DFT results

crystal  space group  case  method  result  observed
AlNbTiC  No. 187  Ge-for-Al substitution (GeAl) (next to 6 Al and 6 Ti), 1/8 substitution  DFT-PBEsol  lattice constant a 3.052 Å; lattice constant c 13.71 Å; mean distance from the doped site to its 12 nearest neighbours 2.934 Å; change in volume per atom -0.559 %  -
NbLi3S4  No. 215  Ga-for-Li substitution (GaLi), doped with 4.17% gallium  DFT (r2SCAN)  lattice constant a 6.096 Å; mean distance from the doped site to its 4 nearest neighbours 2.539 Å; change in volume per atom 1.548 %  -
cobalt metal  No. 225  substitutional Ru (RuCo), 1/27 substitution  DFT-PBEsol  lattice constant a 3.477 Å; mean distance from the doped site to its 12 nearest neighbours 2.487 Å; change in volume per atom 1.150 %  -
HfTiCN  No. 99  Zr-for-Hf substitution (ZrHf) (next to 4 C and 2 N), doped with 25% zirconium  DFT (r2SCAN)  lattice constant a 3.158 Å; lattice constant c 8.901 Å; mean distance from the doped site to its 6 nearest neighbours 2.256 Å; change in volume per atom 0.713 %  -
MoRuP  P31m  -  DFT-PBE  lattice constant a 6.063 Å; lattice constant c 3.879 Å  -
InScO3  No. 161  -  DFT-PBE  lattice constant a 5.467 Å; lattice constant c 14.64 Å; density 5.463 g/cm³; mean distance to the nearest neighbour 2.095 Å; mean distance from Sc to its 6 nearest neighbours 2.152 Å  -
Nb2CN  Pm  B substituting for C (site 1 of 4), 12.5% B  DFT (r2SCAN)  lattice constant a 6.304 Å; lattice constant b 3.154 Å; lattice constant c 8.945 Å; mean distance from the doped site to its 6 nearest neighbours 2.257 Å; change in volume per atom 0.529 %  -
Ru4Rh  P63/mmc  Pt substituting for Rh, 25% Pt  DFT-PBE  lattice constant a 2.726 Å; lattice constant c 21.60 Å; mean distance from the doped site to its 12 nearest neighbours 2.757 Å; change in volume per atom 0.592 %  -
GeGaSbTe4  -  Al-for-Ge substitution (AlGe) in a sheet, 1/4 substitution  DFT-PBEsol  lattice constant a 4.095 Å; height between the outermost atoms 10.52 Å; mean distance from the doped site to its 3 nearest neighbours 2.722 Å; change in area per atom 0.308 %  -
Ti2HfN3  No. 15  -  DFT-PBEsol  lattice constant a 5.283 Å; lattice constant b 9.165 Å; lattice constant c 5.290 Å; density 8.696 g/cm³; mean distance to the nearest neighbour 2.130 Å; β of the conventional cell 109.4 °  -
RhSb3  Im-3  Pb substituting for Sb, 4.17% Pb  DFT (r2SCAN)  lattice constant a 9.330 Å; mean distance from the doped site to its 4 nearest neighbours 2.849 Å; change in volume per atom 0.599 %  -
NaBaLi4Si2  No. 25  Ga-for-Li substitution (GaLi) (site 2 of 2), doped with 6.25% gallium  DFT-PBE  lattice constant a 4.517 Å; lattice constant b 6.397 Å; lattice constant c 6.326 Å; mean distance from the doped site to its 6 nearest neighbours 2.648 Å; change in volume per atom -0.662 %  -
Al2Fe6C  No. 123  Mo-for-Fe substitution (MoFe) (14-fold site), 1/24 substitution  DFT-PBEsol  lattice constant a 3.819 Å; lattice constant c 6.728 Å; mean distance from the doped site to its 2 nearest neighbours 2.014 Å; change in volume per atom 1.420 %  -
zinc germanium dinitride  No. 160  C-for-N substitution (CN) (next to 3 Ge and 1 Zn), 1/14 substitution  DFT (LDA)  lattice constant a 3.147 Å; lattice constant c 15.68 Å; mean distance from the doped site to its 4 nearest neighbours 1.947 Å; change in volume per atom -0.175 %  -
monoclinic lithium metaborate  -  -  DFT (r2SCAN)  lattice constant a 5.810 Å; lattice constant b 4.357 Å; lattice constant c 6.398 Å; density 2.247 g/cm³; mean distance to the nearest neighbour 1.495 Å; β of the conventional cell 114.8 °  a = 5.853, b = 4.346 Å (monoclinic, infinite BO2 chains, single crystal, P2_1/c setting, single-crystal XRD, on the paper's own axes), density 2.18 g/cm³
Sn2Cu5Ag  No. 38  -  DFT-PBEsol  lattice constant a 4.303 Å; lattice constant b 5.642 Å; lattice constant c 9.641 Å  -
Zn2SeTe  No. 156  -  DFT-PBE  lattice constant a 4.202 Å; lattice constant c 20.68 Å  -
CuBaP  No. 194  -  DFT-PBE  lattice constant a 4.208 Å; lattice constant c 9.243 Å; density 5.433 g/cm³; mean distance to the nearest neighbour 2.737 Å; shortest distance between two atoms 2.429 Å  a = 4.239 Å (X-ray diffraction)
AlInMgO4  No. 160  Zn-for-Al substitution (ZnAl), 1/4 substitution  DFT-PBEsol  lattice constant a 3.314 Å; lattice constant c 25.08 Å; mean distance from the doped site to its 5 nearest neighbours 1.997 Å; change in volume per atom 1.412 %  -
bismuth disulfide  No. 12  -  DFT-PBEsol  lattice constant a 15.75 Å; lattice constant b 3.991 Å; lattice constant c 11.20 Å; density 6.539 g/cm³; mean distance to the nearest neighbour 2.458 Å; β of the conventional cell 128.0 °  -
Al3In2P2As3  No. 8  -  DFT (LDA)  lattice constant a 7.002 Å; lattice constant b 4.043 Å; lattice constant c 16.70 Å  -
niobium(IV) selenide  -  two-dimensional crystal  DFT-PBEsol  lattice constant a 3.418 Å; height between the outermost atoms 3.348 Å  -
ZnMg5O6  No. 10  N-for-O substitution (NO) (site 3 of 4), doped with 8.33% nitrogen  DFT-PBE  lattice constant a 5.232 Å; lattice constant b 3.012 Å; lattice constant c 7.427 Å; mean distance from the doped site to its 6 nearest neighbours 2.136 Å; change in volume per atom 0.721 %  -
RuNiGe2  P21/m  -  DFT-PBEsol  lattice constant a 5.667 Å; lattice constant b 3.105 Å; lattice constant c 6.319 Å; density 9.113 g/cm³; mean distance to the nearest neighbour 2.395 Å; β of the conventional cell 90.40 °  -